| crystal | space group | case | theory | remark | calculated energy gap [eV] | experiment |
|---|---|---|---|---|---|---|
| SnZrS2Se2 | P3m1 | - | r²SCAN+rVV10 | - | 0.84 | - |
| ZrSeTe | P3m1, no. 156 | - | LDA (VWN) | - | 0.00 | - |
| HfAl2CaO6 | I-42m, no. 121 | - | revTPSS | - | 3.16 | - |
| Ni2FeO3 | P-3m1, no. 164 | -0.8% biaxial strain in the (10-10) plane | r²SCAN+rVV10 | not the ground state | 0.00 | - |
| HgSnSeTe | - | sheet | DFT-PBE | doubtful: the gap is so narrow that the bands may be crossed or inverted | 0.10 | - |
| Mn3Ba2As2O2 | I-4m2, no. 119 | -3% uniaxial strain along [110] | DFT-HSE06 | - | 0.00 | - |
| ordered Cd0.75Zn0.25S | Cm, no. 8 | +2.4% uniaxial strain along [100], other dimensions held | HSE06@PBE | - | 2.10 | - |
| ordered W0.75Mo0.25S2 | P-6m2, no. 187 | -1.5% biaxial strain in the (0001) plane | rev-vdW-DF2 | - | 0.83 | W0.75Mo0.25S2 (alloy, P63/mmc): optical gap 1.9 eV (1 layer, reflectance contrast at room temperature) |
| Ge2InSbTe5 | P3m1 | - | DFT-r2SCAN | - | 0.00 | - |
| CuNiTi | I4mm, no. 107 | -1% uniaxial strain along [110] | vdW-DF2 | - | 0.00 | - |
| HfSSe | P-3m1 | - | GW (G₀W₀@PBE) | - | 0.83 | - |
| ordered In0.25Ga0.5Al0.25As | Pm, no. 6 | - | GW (G₀W₀@PBE) | - | 1.26 | - |
| Ca3SiTe | P-6m2, no. 187 | - | HSE06+D3(BJ)-ATM | - | 0.62 | - |
| WSTe | P-6m2, no. 187 | - | DFT (LDA) | - | 0.00 | - |
| Cs3As | Fm-3m | at 2 GPa | GW (G₀W₀@LDA) | - | 1.24 | - |
| cubic SnSrO3 | - | - | DFT-r2SCAN | - | 2.11 | SnSrO3 (orthorhombic perovskite, Pnma): band gap 4.27 eV (indirect) |
| GaAl2LuO6 | R3, no. 146 | - | B3LYP | - | 6.22 | - |
| BiLiO3 | R-3c, no. 167 | - | HSE06@PBE | - | 1.68 | BiLiO3 (Pccn): optical gap 1.7 eV (diffuse reflectance) |
| InGaPSb | Pmm2 | - | B3PW91 | doubtful: the run may have ended in a false, metastable or unconverged electronic or spin state | 0.28 | - |
| cubic BN | - | +1.5% uniaxial strain along [111] | GW (G₀W₀@LDA) | - | 6.27 | unstrained BN (zincblende, F-43m): band gap 6.4 eV (300 K, indirect) |
| ScY3O6 | R-3, no. 148 | - | DFT-HSE06 | - | 6.20 | - |
| PtTi2 | Immm | - | SCAN | - | 0.00 | - |
| TaWC2 | Pmm2 | +1% biaxial strain in the (001) plane | RPBE | - | 0.00 | - |
| FeLiS2 | P-3m1, no. 164 | - | SCAN | - | 0.51 | - |
| TiSe2O6 | P21/c | +1.5% biaxial strain in the (100) plane | HSE03 | - | 3.69 | - |
| Al3In3N5P | P3m1, no. 156 | +1.5% biaxial strain in the (0001) plane | DFT-PBEsol | - | 0.00 | - |
| SnRb2Br3I3 | Fmm2, no. 42 | on the lattice of Cs2SnBr3I3 | DFT-r2SCAN | - | 0.83 | - |
| HfSi3O8 | P3, no. 143 | - | GLLB-SC | - | 9.43 | - |
| In2CdSe4 | I-42m, no. 121 | - | PBEsol+D3(BJ) | - | 0.66 | In2CdSe4 (P-42m): band gap 1.55 eV (photocurrent spectral response in a photoelectrochemical cell) |
| NiCoTiSi3 | R3m, no. 160 | +2% biaxial strain in the (0001) plane, other dimensions held | DFT-PBE | - | 0.00 | - |
| HfMg2SiO6 | R3, no. 146 | - | PBEsol0 | - | 7.25 | - |
| BaCuPbO4 | I4mm | - | PBE+U | - | 0.00 | - |